First-principles data

CdRuP2 [R3m] was studied in GGA-PBEsol, where its length of lattice vector a equals 3.806 Å, its c equals 19.39 Å, its crystallographic density Dx equals 5.640 g/cc and its mean distance to the closest neighbouring atom equals 2.296 Å. InO₄Sb₃Se₂ [Amm2, orthorhombic] was studied in r2SCAN+D3(BJ), where its computed VBM–CBM gap equals 0.0 eV. Within r²SCAN, MgCdZn2Si2O8 [C2] (-0.5% biaxial strain in the (010) plane) is found to have a length of lattice vector a of 9.602 Å, a b of 7.084 Å, a c of 6.549 Å, a crystallographic density Dx of 4.470 g/cc, a mean distance to the closest neighbouring atom of 1.742 Å and a d_min(Cd–first shell) of 2.134 Å. LaS₆Ti₂Y [Fm3̄m, cubic] was studied in SevenNet-0 (machine-learned potential), where its Voigt–Reuss–Hill shear modulus equals 28.17 GPa, its VRH-averaged elastic modulus E equals 77.67 GPa, its C11 equals 191.6 GPa, its C12 equals 63.99 GPa and its C44 equals 15.11 GPa. GaGeHPb [P3m1, trigonal] was studied in MACE-MPA-0 (machine-learned potential) (remark: doubtful: it relaxed to a cell whose proportions differ from the given one's by over 8%), where its Voigt–Reuss–Hill shear modulus equals 10.84 GPa, its VRH-averaged elastic modulus E equals 28.53 GPa, its C11 equals 76.01 GPa, its C12 equals 34.26 GPa, its C13 equals 26.71 GPa and its C33 equals 17.65 GPa. Within PET-MAD-S 1.6 (machine-learned potential), Al₃CuLa [I4mm, tetragonal] (remark: without LO-TO splitting) is found to have a top zone-centre optical mode of 305 cm-1. AlGaIn₂O₆ [Cm, monoclinic] was studied in GGA-PBEsol, where its d_min(In–first shell) equals 1.991 Å and its largest In–ligand distance in the first coordination shell equals 2.322 Å. HfMn₂O₆Sn [R3, rhombohedral] was studied in GGA-PBE, where its electron effective mass m* equals 0.34 mₑ. CuSbF4 [Cmmm] (at 2 GPa) was studied in GGA-PBEsol, where its volume per atom equals 14 Å3/atom. Within DFT-LDA, NbP₃Ta₂ [P3̄m1, trigonal] is found to have a volume per atom of 16 Å3/atom. MgAlB2C2 [Pmm2] was studied in PET-OMat-S (machine-learned potential), where its lowest q = 0 optical phonon frequency ν_opt (minus sign if imaginary) equals -82.37 cm-1. Within PET-OMat-S (machine-learned potential), N₂NbTa [P6̄m2, hexagonal] (remark: without LO-TO splitting) is found to have a top zone-centre optical mode of 623 cm-1. Within r²SCAN, Au₄CuIn₂Sn [Pmm2, orthorhombic] (P = 4 GPa) is found to have a length of lattice vector a of 3.401 Å, a b of 4.310 Å, a c of 10.45 Å, a crystallographic density Dx of 13.01 g/cc, a mean distance to the closest neighbouring atom of 2.735 Å and a d_min(In–first shell) of 2.621 Å. O₅SnW [Pm, monoclinic] (+2.25% (010) biaxial strain) was studied in PET-OMat-S (machine-learned potential), where its volume per atom equals 15 Å3/atom. MgO₂Zn [P6̄m2, hexagonal] ([0001] axis strained uniaxially by +0.8%) was studied in GGA-PBEsol, where its total (electronic + ionic) dielectric constant equals 13. Al₂CaGe₂ [P3̄m1, trigonal] ([0001] axis strained uniaxially by +0.8%) was studied in PET-OMAD-S (machine-learned potential), where its volume per atom equals 21 Å3/atom. Measurements on unstrained Al2CaGe2 (P-3m1) find a volume of 21.68 Å³/atom (293 K, diffraction).